{"compound": "Ni8CO", "space_group": "P4/mmm", "system": "spins ferromagnetic", "method": "PBEsol", "average volume per atom [Å^3/atom]": 10}
{"compound": "Ge4SSe7", "space_group": "C2", "method": "SevenNet-l3i5 (machine-learned potential)", "average volume per atom [Å^3/atom]": 29}
{"compound": "alpha-silicon nitride", "space_group": "P31c", "system": "+0.75% biaxial strain in the (0001) plane", "method": "GFN1-xTB (tight binding)", "average volume per atom [Å^3/atom]": 12, "experiment": "unstrained Si3N4 (P31c): volume 10.49 Å³/atom (diffraction)"}
{"compound": "GaAlN2", "space_group": "Pmn2_1", "system": "+3% biaxial strain in the (100) plane", "method": "PBEsol", "average volume per atom [Å^3/atom]": 11}
{"compound": "bismuth scandate", "space_group": "R3c", "method": "MACE-MPA-0 (machine-learned potential)", "average volume per atom [Å^3/atom]": 14, "experiment": "BiScO3 (C2): volume 13.73 Å³/atom (diffraction)"}
{"compound": "4H-zinc(II) sulfide", "method": "PBEsol", "average volume per atom [Å^3/atom]": 19, "experiment": "volume 19.81 Å³/atom (4-layer polytype, diffraction)"}
{"compound": "In2GaAl2Sb5", "space_group": "R3m", "method": "PBE+D3", "average volume per atom [Å^3/atom]": 32}
{"compound": "CuGa2Al3O8", "space_group": "Cm", "method": "PBEsol", "average volume per atom [Å^3/atom]": 11}